Computed values

When the (0001) surface of hcp Ag [P63/mmc] (11.8 Å film) is calculated with SCC-DFTB (tight binding), the N(E) within ~0.2 eV of EF is 0.362 states/eV per atom.

When a (110)-oriented Li2AgAl surface [F-43m, cubic] (thickness t = 4.4 Å) is calculated with PBE (remark: doubtful), the N(E) within ~0.2 eV of EF is 0.326 states/eV per atom.

When a (10-11)-oriented PtTe surface [R-3m, rhombohedral] (thickness t = 10.1 Å) is calculated with PW91, the N(E) within ~0.2 eV of EF is 0.575 states/eV per atom.

When TaS2 (P63/mmc) is measured, the work function is 5.6 eV. When a 2D form of TaS2 [R-3m, rhombohedral] (5-layer stack) is calculated with LDA, the work function φ is 5.4 eV.

When the S(N) defect (next to 2 Nb and 4 Ta) in Nb2TaCN2 [I4mm, tetragonal] (1/10 substitution) is calculated with MACE-MPA-0 (machine-learned potential), the substitutional energy is 1.1 eV.

We ran LDA on a (100)-oriented Sc4O3Se2S surface [C2, monoclinic] (thickness t = 13.2 Å) (remark: doubtful: the cells may differ in a second way, such as a distortion that only some of them made, so their differences needn't come from the stated change) and found that its ionization potential (IP) is 5.3 eV.

We ran r2SCAN on In5GaAl4P4As6 [Pm] (remark: doubtful: it includes the strain energy of another functional's geometry) and found that its enthalpy of formation is -0.5 eV per atom.

We ran optB88-vdW on a (001)-oriented rock-salt ZrN surface (thickness t = 15.9 Å) (remark: doubtful: it includes the strain energy of another functional's geometry) and found that its E_surf is 1.7 J/m^2.